First-principles data

tetragonal Fe8Co2GaSn (I4/mmm, tetragonal)
functional: r2SCAN
average volume per atom: 12.5 Å³/atom

orthorhombic MgYPdSi2 (F222, orthorhombic)
functional: WC
average volume per atom: 17.7 Å³/atom

In2SnBi2 (C2/m), -0.5% biaxial strain in the (100) plane
functional: PET-MAD-S 1.6 (machine-learned potential)
remark: doubtful: it relaxed to a cell whose proportions differ from the given one's by over 8%
average volume per atom: 29.7 Å³/atom

monoclinic Sn4SiGe3 (Cm, monoclinic), uniaxial strain ∥ [001]: -0.5%
functional: GFN1-xTB (tight binding)
average volume per atom: 28.1 Å³/atom

cubic SnS2 (Fd-3m, cubic)
functional: PBEsol
average volume per atom: 23.1 Å³/atom

monoclinic RhTeS2 (C2/m, monoclinic), biaxially strained by +0.8% in the (001) plane
functional: HISS
average volume per atom: 21.0 Å³/atom

KBC (P-6m2)
functional: PBEsol+D3(BJ)
average volume per atom: 11.1 Å³/atom

antiperovskite Sc3InN, uniaxial strain ∥ [110]: -1.2%
functional: OFR2
average volume per atom: 17.3 Å³/atom
lab value: unstrained Sc3InN (Pm-3m): volume = 17.60 Å³/atom (diffraction)

stannite BeCu2SnS4
functional: PBEsol
average volume per atom: 17.9 Å³/atom

tetragonal CsMg4PAs2 (P4/mmm, tetragonal), at 1.5 GPa
functional: r2SCAN+D3(BJ)
average volume per atom: 24.6 Å³/atom

tetragonal Ta4AlW5 (P4/mmm, tetragonal)
functional: r2SCAN
average volume per atom: 16.5 Å³/atom

NbMo3Se8 (P-6m2)
functional: GFN1-xTB (tight binding)
remark: doubtful: it relaxed to a cell whose proportions differ from the given one's by over 8%
average volume per atom: 19.4 Å³/atom